Computed values

At the PET-OMAD-S (machine-learned potential) level, CdPbSSe (R3m) (+0.5% biaxial strain in the (11-20) plane) shows an average volume per atom of 24 Å³/atom.

At the PBEsol level, SiGe (Pmna) (-3% biaxial strain in the (001) plane) shows an average volume per atom of 21 Å³/atom.

At the PBE+U level, Nb2Mn3O8 (C2/c) shows an average volume per atom of 14 Å³/atom.

At the PBE level, In5Sb4Bi (R3m) shows an average volume per atom of 37 Å³/atom.

According to r2SCAN, Hf3CN2 (P2_1/m) has an average volume per atom of 12 Å³/atom.

According to GFN1-xTB (tight binding), CuPt-ordered AlInP2 (-3.6% equibiaxial strain in (0001)) has an average volume per atom of 23 Å³/atom.

At the PBE+D3 level, 6H-SiC (P63mc) shows an average volume per atom of 10 Å³/atom. Measurements on it find a volume of 10.36 Å³/atom (6-layer polytype, diffraction).

At the PBE+D3(BJ) level, Nb2WMoS8 (Pmm2) (+2% biaxial strain in the (010) plane) shows an average volume per atom of 19 Å³/atom.

According to PBE, W2MoO9 (Cmmm) (-1.5% [001] uniaxial strain) has an average volume per atom of 15 Å³/atom.

According to PBE+D3(BJ), Al3In (I4/mmm) has an average volume per atom of 18 Å³/atom.

According to r2SCAN, InAgAu (R3m) has an average volume per atom of 19 Å³/atom.

At the PBEsol level, PtNb3Si4 (Pm) shows an average volume per atom of 15 Å³/atom.

At the PBEsol level, Ta3CN2 (Amm2) (-3.6% biaxial strain in the (001) plane) shows an average volume per atom of 11 Å³/atom.

According to r2SCAN, InCu (Imma) has an average volume per atom of 18 Å³/atom.

According to AM05, Ta3GeSi5 (Cm) has an average volume per atom of 15 Å³/atom.

At the GFN1-xTB (tight binding) level, InN (F-43m) (-1% biaxial strain in the (001) plane) shows an average volume per atom of 17 Å³/atom. In the lab, unstrained InN (P63mc) shows a volume of 15.39 Å³/atom (diffraction).